DFT results

According to GGA-PBE, ordered Ga0.5Al0.5Sb (space group #160) has a V/N of 30.5 A^3/atom.
At the B3LYP level, anatase TiO2 (space group I41/amd) (-1.6% biaxial strain in the (100) plane) shows a calculated minimum vertical band gap of 4.158 eV. Experimentally, unstrained TiO2 (anatase, I41/amd) has a smallest direct gap of 3.5 eV.
At the PET-MAD-S 1.6 (machine-learned potential) level, Cu2NbN2Br (space group P-6m2) (+1.5% biaxial strain in the (10-10) plane) shows a V/N of 13.2 A^3/atom.
According to PET-OMat-S (machine-learned potential), Ba2AgSb (space group #225) has a V/N of 36.9 A^3/atom.
According to GLLB-SC, CdHg2Zn5S8 (space group Pm) has a hole eff. mass (directional harmonic avg.) of 0.458 m_e.
According to HSE, KBiRu2O6 (space group #44) (-4.5% axial strain in the [001] direction) has a largest atomic spin magnetic moment of 1.428 μ_B.
According to r²SCAN, Cd2HfZrO6 (space group #225) has a lowest zone-centre optic mode frequency (negative when imaginary) of -308.8 cm⁻¹.
At the r²SCAN level, CoNi2B3 (space group #12) shows a DOS within ~0.4 eV of EF of 0.340 states/eV per atom and an energy relative to the Amm2 ordering of -2.251 meV per atom.
At the GFN1-xTB (tight binding) level, an atomically thin sheet of SnPt4Se10 (in-plane εxx = εyy = +3%) shows a calculated E_gap of 0.98 eV.
According to GGA-PBEsol, NbMo3C2N2 (space group #156) (biaxially strained by +3.6% in the (0001) plane) has a DOS within ~0.2 eV of EF of 0.301 states/eV per atom.
According to mBJ, ilmenite-type MnGeO3 has a magnetization M of 0.00 μ_B/atom.
At the GFN1-xTB (tight binding) level, β-CuCl ((0001) biaxial strain, ε∥ = +3%, ε⊥ = 0) shows a lowest zone-centre optic mode frequency (negative when imaginary) of 55.41 cm⁻¹.
At the MACE-MPA-0+D3(BJ) (machine-learned potential) level, hexagonal WSi2 (space group #180) (biaxially strained by -4.5% in the (0001) plane) shows a V/N of 12.5 A^3/atom. Measurements on unstrained WSi2 (I4/mmm) find a volume of 13.48 Å³/atom (diffraction).
At the PET-OMat-S (machine-learned potential) level, LaCo2As2 (space group #139) shows a ΔEf of -0.75 eV per atom.
At the PW91 level, Pb2ZrTiO6 (space group P4mm) shows a calculated minimum vertical band gap of 2.899 eV.
According to GGA-PBE, γ′-NbCo3 (biaxially strained by -1% in the (001) plane) has a DOS within ~0.2 eV of EF of 1.022 states/eV per atom, a Fermi velocity averaged over the Fermi surface of 2.542 10⁵ m/s, a strain energy Es of 3.074 meV per atom and an avg. in-plane stress (+ = tension) of -3.880 GPa.
According to PET-MAD-S 1.6 (machine-learned potential), ordered In0.5Ga0.5P (space group #156) ((0001) biaxial strain, ε∥ = +2.4%, ε⊥ = 0) (remark: without LO-TO splitting) has a top zone-centre optical mode of 336 cm⁻¹. Experimentally, unstrained In0.5Ga0.5P (alloy, F-43m) has a highest zone-centre phonon of 372 cm⁻¹ (infrared transmission).
According to WC, GaScO3 (space group R3m) has a CBM effective mass of 0.28 m_e.
At the GGA-PBE level, Sr4ZrTi3O12 (space group #47) shows a hole eff. mass (directional harmonic avg.) of 1.271 m_e.
At the GGA-PBE level, ordered Mg0.5Zn0.5O (space group #115) (strained +4.5% in shear between [100] and [001]) shows a ⟨dNN⟩ of 1.986 Å, a shortest center-to-vertex distance in the Mg coordination polyhedron of 1.976 Å and a maximum first-shell bond length around magnesium of 1.995 Å.
According to GGA-PBEsol, Sr2RuSnO6 (space group #12) (+3% axial strain in the [001] direction) has a magnetization M of 0.20 μ_B/atom.
At the r²SCAN level, Nb8CN7 (space group #12) (-1% axial strain in the [100] direction) shows a DOS within ~0.4 eV of EF of 0.265 states/eV per atom, a strain energy Es of 1.639 meV per atom and an applied uniaxial stress (σ > 0 for tension) of -4.957 GPa.
According to GFN1-xTB (tight binding), ordered W0.25Mo0.75S2 (space group #187) (remark: doubtful: it relaxed to a cell whose proportions differ from the given one's by over 8%) has a hole eff. mass (directional harmonic avg.) of 0.862 m_e, a GH of 27.13 GPa, a Hill Young's modulus EH of 70.06 GPa, a C11 of 163.1 GPa and a C12 of 41.56 GPa.
According to GGA-PBE, ordered WS1.25Se0.75 (space group #156) (biaxially strained by -3% in the (0001) plane) has a CBM effective mass of 0.44 m_e.